DFT results

Compound; Symmetry; Case; Method; Bulk modulus [GPa]; experiment
AlGaScN₃; P3m1, no. 156; -; r²SCAN; 238; -
Pb₃La; Pm3̄m, no. 221; at 8 GPa; GGA-PBEsol; 91; -
Al₅RhMoW; P4/mmm, no. 123; -; GGA-PBEsol; 167; -
B₂NP; I4̄2d, no. 122; -; GFN1-xTB (tight binding); 243; -
ScB2C2; P4/mbm; -; LDA; 206; -
Sc3PtAu2; P-3m1; -; PET-OMAD-S (machine-learned potential); 120; -
chalcopyrite zinc silicon diarsenide; I4̄2d, no. 122; -; PET-OMAD-S (machine-learned potential); 71; -
Hg₂MgS₃; I4̄m2, no. 119; -; PET-OMAD-S (machine-learned potential); 57; -
ScB₂ (scandium diboride); P6/mmm, no. 191; on the lattice of YB2; GGA-PBEsol; 92; ScB2 (P6/mmm): bulk modulus = 196 GPa (powder, high-pressure X-ray diffraction)
PtPdGe; I4̄m2, no. 119; -; PET-OMat-S (machine-learned potential); 155; -
rock-salt ScSb; Fm-3m; -; GGA-PBEsol; 72; bulk modulus = 58 GPa
LuPd2Si2; I4/mmm; -; GGA-PBEsol; 148; -